monoclinic InSe, under uniaxial strain of +2.25% in the [010] direction, other dimensions fixed; PBE+D3; frequency of the lowest Γ-point optical mode (negative values denote imaginary frequencies): 52.19 cm⁻¹
orthorhombic GaIn<sub>2</sub>N<sub>3</sub> in Imm2, orthorhombic; GGA-PBEsol; K<sub>0</sub>: 150 GPa
rhombohedral Sb<sub>2</sub>Te<sub>3</sub> in R-3m, rhombohedral, under biaxial strain of +2% in the (0001) plane, other dimensions fixed; PBE+D3(BJ); ⟨d<sub>NN</sub>⟩: 3.062 Å; distance from antimony to the closest atom in its first coordination shell: 3.032 Å; longest center-to-vertex distance in the Sb coordination polyhedron: 3.181 Å
trigonal Zn<sub>2</sub>MgO<sub>3</sub> in P3m1, trigonal, ordering with P3m1 symmetry, 33% of pairs unlike; AM05 (remark: doubtful: it includes the strain energy of another functional's geometry); enthalpy of formation: -1.82 eV atom⁻¹
trigonal AsAl<sub>3</sub>B<sub>2</sub>N<sub>6</sub> in P3m1, trigonal; rev-vdW-DF2; atomic volume: 9.5 Å3/atom
trigonal ZnCuO<sub>2</sub> in P3m1, trigonal; DFT-LDA; atomic volume: 11.2 Å3/atom
orthorhombic InAgRb<sub>4</sub>H<sub>8</sub> in Cmmm, orthorhombic; WC; enthalpy of formation: -0.04 eV atom⁻¹
WO3 in P4/nmm; r²SCAN (remark: doubtful); smallest separation between any tungsten atom and another atom: 1.739 Å
hexagonal Co<sub>3</sub>Nb<sub>3</sub>Ge<sub>2</sub>Si in P-62m, hexagonal, -1% isotropic strain within the (10-10) plane; GGA-PBEsol; lattice constant c: 3.630 Å; D<sub>calc</sub>: 8.652 g/cm3; ⟨d<sub>NN</sub>⟩: 2.426 Å; distance from cobalt to the closest atom in its first coordination shell: 2.328 Å; longest center-to-vertex distance in the Co coordination polyhedron: 2.892 Å; lattice strain perpendicular to the (10-10) planes: 0.960 %
orthorhombic Ni<sub>3</sub>PtGe<sub>4</sub> in Cmmm, orthorhombic; GGA-PBEsol; unit cell dimension a: 5.882 Å; b: 11.83 Å; lattice constant c: 3.074 Å; D<sub>calc</sub>: 10.28 g/cm3; ⟨d<sub>NN</sub>⟩: 2.570 Å; distance from platinum to the closest atom in its first coordination shell: 2.676 Å
orthorhombic OsSe<sub>2</sub> in Pnnm, orthorhombic; HSE03; theoretical direct gap E<sub>g</sub>,dir: 1.031 eV
ScInSb2Se6, sheet; HSEsol (remark: doubtful); EA: 4.51 eV
PrCu3C2 in P6/mmm; PET-OMat-S (machine-learned potential); C<sub>44</sub>: 21.18 GPa
orthorhombic PtSi in Pnma, +2% uniaxial strain along [010]; MACE-MPA-0 (machine-learned potential); ΔE vs. the undeformed cell: 2.596 meV/atom; uniaxial tensile stress (negative in compression): 2.689 GPa
GaInSe<sub>2</sub>, two-dimensional crystal, isotropic in-plane strain of -0.75%; r²SCAN; m<sub>h</sub>* (harmonic average over directions): 3.622 m_0; ΔE vs. the undeformed cell: 1.132 meV/atom; average in-plane stress (tensile positive): -0.654 N/m
cubic La2O3 in Ia-3; r2SCAN+D3(BJ) (remark: without LO-TO splitting); ω<sub>max</sub>(Γ): 518 cm⁻¹; vs measured: La2O3 (P-3m1): highest zone-centre phonon = 408 cm⁻¹ (single crystal, Raman spectroscopy)
monoclinic ZrHfO<sub>4</sub> in Pc, monoclinic; optB88-vdW; theoretical bandgap: 3.83 eV
Nb<sub>2</sub>PdS<sub>6</sub>, two-dimensional crystal, isotropic in-plane strain of +3.6%; GGA-PBE; vacuum work function: 5.71 eV
Al2AsSb in R3m, +2.4% biaxial strain in the (10-10) plane; r²SCAN; ΔE vs. the undeformed cell: 11.88 meV/atom; mean biaxial stress (tension positive): 2.985 GPa
monoclinic V<sub>2</sub>CoS<sub>2</sub>Se<sub>2</sub> in Cm, monoclinic, +0.5% isotropic strain within the (001) plane; WC; theoretical bandgap: 0.00 eV
orthorhombic SiGe in Imm2, orthorhombic; GFN1-xTB (tight binding); atomic volume: 23.1 Å3/atom
monoclinic Hf<sub>3</sub>SnO<sub>8</sub> in C2/m, monoclinic; SevenNet-l3i5 (machine-learned potential); enthalpy of formation: -3.05 eV atom⁻¹
tetragonal TiPbO<sub>3</sub> in P4mm, tetragonal, under biaxial strain of +3.6% in the (001) plane, other dimensions fixed; HSEsol; theoretical bandgap: 2.83 eV
orthorhombic ZrSi in Cmmm, orthorhombic; GGA-PBEsol; atomic volume: 17.5 Å3/atom; vs measured: ZrSi (Cmcm): volume = 17.49 Å³/atom (diffraction)